Calculated properties

Q: What does r2SCAN meta-GGA give for Sn₂Si₂Ge (space group R3m)?
A: The volume is 26.3 Å³ per atom.

Task: estimate the HSE06 hybrid DFT result for Sr₂LuPO₆ (space group Fm3̄m) (initial symmetry C2/m).
Answer: volume 11.7 Å³ per atom

Task: estimate the r2SCAN meta-GGA result for CaZn₃Ge (space group I4mm) (remark: doubtful: it relaxed to a cell whose proportions differ from the given one's by over 8%).
Answer: volume 18.5 Å³ per atom

Task: estimate the SCAN result for LaRuIrP₂ (space group I4̄m2).
Answer: volume 17.7 Å³ per atom

Task: estimate the OFR2 result for IrPSe (space group P2₁3).
Answer: volume 16.4 Å³ per atom

Measurements on unstrained As2Se3 (P21/c) find a volume of 25.62 Å³/atom (diffraction).
Q: What does r2SCAN+rVV10 give for alpha-arsenic triselenide (-1% uniaxial strain parallel to [001])?
A: The volume is 26.1 Å³ per atom.

Task: estimate the AM05 result for BaAlGaO₄ (space group Cc).
Answer: volume 15.3 Å³ per atom

Task: estimate the PET-OMat-S (machine-learned potential) result for Ca₂RhCuGa (space group Imm2) (under 1.5 GPa).
Answer: volume 20.4 Å³ per atom